Simulation summary

| Compound | Space group | System | lab value | Method | Remark | Result |
|---|---|---|---|---|---|---|
| Sc2AgAl2 | P4/mbm, no. 127 | neutral vacancy on the Ag sublattice, 30-atom cell, from the pure elements | - | mBEEF | doubtful: it includes the strain energy of another functional's geometry | E_f 2.15 eV |
| AgC2S2O6F6 | P-1, no. 2 | - | - | HSE03 | - | calculated band-gap energy 0.00 eV |
| LaCu2F6 (110) surface | C2/m, no. 12 | 11.1 Å film | - | HSE06 | - | net spin moment 0.11 Bohr magnetons per atom |
| Sr4PbSe5 (100) surface | I4/m, no. 87 | 9.8 Å film | - | PBEsol+D3 | - | conduction band minimum below the vacuum level 2.00 eV |
| La3FeC3 | Cmcm | (001) surface, 10.9 Å film | - | PBEsol | - | net spin moment 0.08 Bohr magnetons per atom |
| RbMgIrCl6 | P312 | neutral Cl vacancy, 27-atom cell, from the pure elements | - | r2SCAN+D3(BJ)-ATM | - | E_f 3.14 eV |
| TaGeSb | - | film with its surfaces parallel to the (100) planes, about 7 Å thick (on the ordered crystal's own axes) | - | r2SCAN | - | density of states within about 0.2 eV of the Fermi energy 0.726 states/eV per atom |
| Sn3O4 | P21/c | Pd substituting for Sn (6-fold site), 1 in 12 | Sn3O4 (P21/c): band gap = 2.46 eV (powder, nanostructure, UV-vis diffuse reflectance) | HSE06 | - | calculated widest band gap in the vicinity of the Fermi level 1.487 eV; calculated occupied-unoccupied gap 1.487 eV |
| FeSi | - | (110) film, about 14 Å thick, with Os for the outermost Fe | - | LDA | - | density of states within about 0.2 eV of the Fermi energy 0.395 states/eV per atom |
| Zr3AlC2 MAX phase | P63/mmc | S substituting for C, 1 in 12 | - | r2SCAN | - | unit-cell edge length a 3.362 Å; unit cell dimension c 19.89 Å; average of the 6 shortest interatomic distances from the doping site 2.480 Å; per-atom volume change ΔV/V0 1.375 % |
| HgZn6S5Se2 | Cm, no. 8 | - | - | HSE06 | - | calculated widest band gap in the vicinity of the Fermi level 1.228 eV; calculated occupied-unoccupied gap 1.228 eV |
| SnS2 | - | Sb substituting for S in a sheet, 1 in 24 | - | LDA | - | net spin magnetic moment per cell 1 Bohr magnetons; largest local magnetic moment (spin contribution) 0.371 Bohr magnetons |
| C15 Mg2Th | - | substitutional K impurity at the Th site, 1 in 8 | - | MACE-MPA-0 (machine-learned potential) | - | substitution energy 0.98 eV |
| Mg2Sn2GeO8 | C2/m, no. 12 | - | - | PBEsol | without LO-TO splitting | top zone-centre optical mode 725 cm^-1 |
| NbW2Mo | - | film with its surfaces parallel to the (010) planes, about 9 Å thick (on the ordered crystal's own axes), with Co for the outermost Mo | - | rev-vdW-DF2 | doubtful | density of states within about 0.2 eV of the Fermi energy 1.039 states/eV per atom |
| BaCa2Br6 | P-31m, no. 162 | - | - | PBEsol | - | average volume per atom 35.6 Å3/atom |